PBEsol predicts that LuPb2SbO6 [P4/mmm] has an electron effective mass of 0.38 m_e.

LDA gives Be2NiZnAl2 intermetallic [Pm, No. 6] (at 8 GPa) a density of states within about 0.4 eV of the Fermi level of 0.307 states/eV per atom.

PBE+D3(BJ) predicts that β-GaS [P63/mmc] (+0.75% uniaxial strain along [1-100]) has a mean transverse strain of -0.188 %.

r2SCAN gives the thallium indium phosphide TlInP2 [R3m, No. 160] (-1% isotropic strain within the (11-20) plane) a volume of 26.3 Å³/atom.

r2SCAN gives the lead cadmium selenide PbCdSe2 [P3m1, No. 156] (remark: doubtful) a hole mass (harmonic mean over directions) of 0.639 m_e.

PBEsol predicts that Pt3In3Ga2 intermetallic [Pmm2, No. 25] has a formation energy of -0.26 eV/atom.

PBE gives CaGa4O7 [C2/c] (-2% uniaxial strain along [001]) an energy relative to the unstrained cell of 2.615 meV/atom and a uniaxial stress, positive in tension of -2.776 GPa.

PBE predicts that Al8C3Sn3 [C2/m] (at 2.5 GPa) (remark: doubtful) has a density of states within about 0.4 eV of the Fermi level of 0.251 states/eV per atom.

PBEsol predicts that the hafnium zirconium tungsten carbide Hf4ZrW3C8 [Cm, No. 8] has a density of states within about 0.4 eV of the Fermi level of 0.260 states/eV per atom.

CHGNet 0.3.0+D3(BJ) (machine-learned potential) gives the thallium potassium manganese fluoride TlKMnF4 [I4mm, No. 107] a lowest optical phonon at the zone centre (negative if imaginary) of 52.41 cm⁻¹.

PBEsol gives NbTa3O8 [Immm] a density of states within about 0.4 eV of the Fermi level of 0.419 states/eV per atom.

Experiment gives unstrained MgSiO3 (R-3) a volume of 8.75 Å³/atom (diffraction). r2SCAN gives akimotoite (MgSiO3) [R-3] (-3% biaxial strain in the (0001) plane) a volume of 8.3 Å³/atom.

r2SCAN gives the silver lithium tantalum sulfide AgLiTa2S6 [Cmmm, No. 65] (at 3 GPa) a volume of 19.4 Å³/atom.

PBEsol gives La2CF [R-3m, No. 166] a density of states within about 0.2 eV of the Fermi level of 0.362 states/eV per atom, a mean Fermi velocity of 5.622 10⁵ m/s, a Drude plasma energy (mean over directions) of 4.373 eV, a Drude plasma energy (in the basal plane) of 4.561 eV, a Drude plasma energy (along c) of 3.969 eV and a resistivity times mean free path, ρλ (mean over directions) of 16.12 10⁻¹⁶ Ω m².

PBE+D3(BJ) gives BiInSb2Te6 [R3m, No. 160] (at 2 GPa) a lattice constant a of 4.250 Å, a lattice constant c of 58.12 Å, a density of 7.305 g/cm³, a mean distance to the nearest neighbour of 2.998 Å, a shortest distance from Bi to its first shell of neighbours of 3.033 Å and a longest distance from Bi to its first shell of neighbours of 3.216 Å.

optB88-vdW gives CuGaSiO4 [Cc, No. 9] (+3% isotropic strain within the (001) plane) an electron effective mass of 1.46 m_e.

PBE+D3(BJ) gives PbSnSb2 [R3m] a volume of 40.1 Å³/atom.

GFN1-xTB (tight binding) predicts that ordered W0.25Mo0.75S2 [Imm2, No. 44] (-0.5% isotropic strain within the (010) plane) (remark: doubtful: it relaxed to a cell whose proportions differ from the given one's by over 8%) has an energy relative to the unstrained cell of 0.531 meV/atom and a mean in-plane stress, positive in tension of -0.999 GPa.

MS2 predicts that ordered Sn0.5Ge0.5O2 [Pmn21, No. 31] has an electron effective mass of 0.18 m_e.

rev-vdW-DF2 predicts that Ge4SSe2Te [Pm] (+3% uniaxial strain along [010]) has a hole mass (harmonic mean over directions) of 0.318 m_e, an energy relative to the unstrained cell of 3.198 meV/atom and a uniaxial stress, positive in tension of 1.420 GPa.

Measurements on WSe2 (P63/mmc) at ambient pressure find a volume of 20.15 Å³/atom (diffraction). GFN1-xTB (tight binding) predicts that 2H-WSe2 (at 1.5 GPa) has a volume of 18.3 Å³/atom.

As measured, CuGaTe2 (chalcopyrite, I-42d) has a bulk modulus of 44 GPa. PET-MAD-S 1.6 (machine-learned potential) gives the copper gallium telluride CuGaTe2 [R3m, No. 160] a bulk modulus of 50 GPa.

PBEsol gives In3Sb3P4As2 [Cm] a density of states within about 0.4 eV of the Fermi level of 0.219 states/eV per atom.

In experiments on unstrained Se (P3221), the volume is 27.10 Å³/atom (diffraction). optB88-vdW gives t-Se (-1.6% isotropic strain within the (0001) plane) a volume of 25.6 Å³/atom.

LDA predicts that CaMg2Sb2 [P-3m1] has a calculated band gap of 0.73 eV.

LDA gives NaCl-type CrC a density of states within about 0.4 eV of the Fermi level of 1.006 states/eV per atom.

r2SCAN predicts that Hf4CN2 [Cmme, No. 67] has a volume of 13.5 Å³/atom.

PBEsol predicts that CdZnTe2 [Pmm2] (+1.5% biaxial strain in the (001) plane) has a calculated band gap of 0.73 eV.

Experimentally, C (Fd-3m) has a highest zone-centre phonon of 1332 cm⁻¹ (diamond, single crystal, Raman). PBEsol gives C [Fd-3m] (remark: without LO-TO splitting) a highest zone-center phonon of 1307 cm-1.

Measurements on unstrained Lu2Si2O7 (C2/m) find a volume of 12.51 Å³/atom (293 K, diffraction). PBE predicts that Lu2Si2O7 [C2/m, No. 12] (+1% isotropic strain within the (001) plane) has a volume of 12.8 Å³/atom.

WC gives the ruthenium iridium oxide Ru3IrO8 [Cmmm, No. 65] (-2% isotropic strain within the (010) plane) a density of states within about 0.4 eV of the Fermi level of 0.541 states/eV per atom.

SCAN predicts that ε-TiO (remark: doubtful: it includes the strain energy of another functional's geometry) has an energy relative to the C2/m structure of -62.93 meV/atom.